Simulation summary

At the r²SCAN level, NaTl2YF6 (Fm-3m) shows an E_form of -3.1 eV per atom.
At the r²SCAN level, Tm3AuN (Cmcm) shows an E_form of -1.2 eV per atom.
At the r2SCAN+rVV10 level, CaC2-type BaO2 shows a net magnetic moment μ of 0.0 Bohr magnetons per atom.
According to r²SCAN, Fe3Ni (Pm-3m) has a mass density of 8.08 g/cc, a cohesive energy per atom of 4.70 eV per atom and a DOS at the Fermi level of 0.768 per eV per atom.
At the r2SCAN+U level, yttrium iron garnet (Y3Fe5O12) shows an average volume per atom of 12 Å³/atom. Experiment gives it a volume of 11.84 Å³/atom (diffraction).
According to r2SCAN+rVV10, NaHfON (P2/m) has an average volume per atom of 12 Å³/atom.
According to r2SCAN+rVV10, LaRhAs (I41md) has an average volume per atom of 22 Å³/atom. Experimentally, LaRhAs (I41md) has a volume of 21.84 Å³/atom (diffraction).
According to r2SCAN+rVV10, CsCd2Se3 (Cm) (no spin) has an E_form of -0.9 eV per atom.
At the PBE level, RbYS2 (R-3m) shows a mass density of 3.58 g/cc, a formation energy ΔEcp relative to the most competing phases of -175 meV atom⁻¹ and a cohesive energy per atom of 4.65 eV per atom.
According to PBE, Re3Al (Pm-3n) has an E_form of 0.1 eV per atom.
According to HSE06, half-Heusler LiMgBi (F-43m) has a computed minimum direct energy gap of 0.68 eV. As measured, it has a band gap of 0.4 eV (antifluorite type).
According to r2SCAN+rVV10, Tl2MgCl4 (I-42m) has a net magnetic moment μ of 0.0 Bohr magnetons per atom.
At the r2SCAN+rVV10 level, CrOF (I41md) shows an E_form of -2.6 eV per atom.
According to HSEsol, CsHgSb (P-6m2) has a net magnetic moment μ of 0.0 Bohr magnetons per atom.
At the r2SCAN+rVV10 level, Ni2Fe(CN)6 (P-31m) shows an E_form of 0.2 eV per atom.
According to HSEsol, In2BrCl (Amm2) has an average volume per atom of 30 Å³/atom.